In2Ni8Se in P4/mmm; PET-OMat-S (machine-learned potential); bulk elastic modulus: 148 GPa
BP in P-6m2; GFN1-xTB (tight binding); bulk elastic modulus: 76 GPa; vs experimental value: BP (F-43m): bulk modulus 173 GPa
MgO5Zn4 in Cm; SevenNet-l3i5 (machine-learned potential); bulk elastic modulus: 129 GPa
GeSSe in P3m1; optB88-vdW; bulk elastic modulus: 38 GPa
LaO2SV in P4/mmm; SevenNet-l3i5 (machine-learned potential); bulk elastic modulus: 154 GPa
HfNb2S8Zr in C2/m; PET-OMAD-S (machine-learned potential); bulk elastic modulus: 48 GPa
Pd in Fm-3m; DFT-PBE; bulk elastic modulus: 168 GPa; vs experimental value: bulk modulus 180.8 GPa (300 K)
Al4CdO8Zn in F-43m; DFT-PBEsol; bulk elastic modulus: 194 GPa
Al4As3Sb in Amm2, on the lattice of Ga4As3Sb; PET-MAD-S 1.6+D3(BJ) (machine-learned potential); bulk elastic modulus: 66 GPa
As2GaN3 in Pm; PET-MAD-S 1.6 (machine-learned potential); bulk elastic modulus: 48 GPa
L12 FeNi3 in Pm-3m; AM05; bulk elastic modulus: 222 GPa
omega-phase Ti; DFT-PBEsol; bulk elastic modulus: 120 GPa; vs experimental value: bulk modulus 107 GPa (equation of state from high pressure-temperature diffraction)
MoN6Nb5 in P-6m2; PET-OMat-S (machine-learned potential); bulk elastic modulus: 321 GPa
B2 RuTi in Pm-3m; DFT (LDA); bulk elastic modulus: 249 GPa
BNO4 in I-4; DFT-PBEsol; bulk elastic modulus: 121 GPa
AuCu3-type LaSn3; PBE+D3; bulk elastic modulus: 58 GPa; vs experimental value: bulk modulus 51.5 GPa (295 K, from elastic constants of the neutron phonon dispersion)